Simulation summary

## Cs2HF (Fm-3m)
r²SCAN results
mean atomic volume: 25.4 A^3/atom

## ThRhP (P63/mmc)
r²SCAN results
mean atomic volume: 19.7 A^3/atom

## bismuth bromide (BiBr3) (C2/m)
r2SCAN+rVV10 results
mean atomic volume: 35.3 A^3/atom
measured: volume 36.37 Å³/atom (diffraction)

## Ca3SnGe2Te6 (Pm)
r2SCAN+rVV10 results
mean atomic volume: 31.0 A^3/atom

## NaTlF4 (I41/amd)
r²SCAN results
mean atomic volume: 12.9 A^3/atom

## P2S (Imm2)
r²SCAN results
mean atomic volume: 24.8 A^3/atom

## Li2BaPt (Pmmn)
r²SCAN results
mean atomic volume: 23.3 A^3/atom

## KTaWO6 (Ima2)
r2SCAN+rVV10 results
mean atomic volume: 15.5 A^3/atom

## potassium dithiomolybdate (K2MoO2S2) (C2/c)
r2SCAN+rVV10 results
mean atomic volume: 22.4 A^3/atom

## Ca2NbO3N (Pca21)
r²SCAN results
mean atomic volume: 13.5 A^3/atom

## Li3Pt2Bi (P-4m2)
PBE results
mean atomic volume: 20.3 A^3/atom

## Li5Cd (P-62m)
r²SCAN results
mean atomic volume: 19.0 A^3/atom

## NaMo2S4 (C2/m)
r²SCAN results
mean atomic volume: 19.1 A^3/atom

## LiMnSb (P4/nmm)
r2SCAN+rVV10 results
mean atomic volume: 20.6 A^3/atom

## lanthanum sulfide bromide (LaSBr) (P21/c)
r²SCAN results
mean atomic volume: 30.1 A^3/atom

## NaLi2NbSe4 (C2)
r2SCAN+rVV10 results
mean atomic volume: 21.7 A^3/atom

## RbTl3Br4 (Im-3m)
r2SCAN+rVV10 results
mean atomic volume: 31.4 A^3/atom

## YIr3B2 (P6/mmm)
r²SCAN results
mean atomic volume: 13.4 A^3/atom
measured: YIr3B2 (C2/m): volume 13.18 Å³/atom (diffraction)

## SrGa2Br5Cl (P212121)
r2SCAN+rVV10 results
mean atomic volume: 29.4 A^3/atom

## CsBr2Cl (P2/m)
r2SCAN+rVV10 results
mean atomic volume: 36.4 A^3/atom

## Cs4PdPb2H8 (P-3m1)
r²SCAN results
mean atomic volume: 26.4 A^3/atom

## BaRe2P2 (I4/mmm)
r²SCAN results
mean atomic volume: 20.4 A^3/atom

## LiRaCl3 (P4/mbm)
HSE06 results
mean atomic volume: 24.6 A^3/atom

## Si2B3ON5 (Cm)
r²SCAN results
mean atomic volume: 11.8 A^3/atom

## SrAu2Si2 (I4/mmm)
PBEsol results
mean atomic volume: 19.4 A^3/atom
measured: volume 19.36 Å³/atom (diffraction)

## Mg6PdPt (P-6m2)
r²SCAN results
mean atomic volume: 19.2 A^3/atom

## BaIn4 (I4/mmm)
r²SCAN results
mean atomic volume: 30.3 A^3/atom

## Ba2CuS2Cl2 (I4/mmm)
r2SCAN+rVV10 results
mean atomic volume: 25.5 A^3/atom

## Gd2S3-type scandium oxide
r²SCAN results
mean atomic volume: 10.3 A^3/atom
measured: Sc2O3 (Ia-3): volume 11.92 Å³/atom (diffraction)

## bismuth oxyiodide (BiOI) (Pnma)
r2SCAN+rVV10 results
mean atomic volume: 25.5 A^3/atom
measured: BiOI (P4/nmm): volume 24.16 Å³/atom (diffraction)

## Y2ScTc (Pnma)
r²SCAN results
mean atomic volume: 25.4 A^3/atom

## SrCaS2 (R-3m)
HSE06 results
mean atomic volume: 25.3 A^3/atom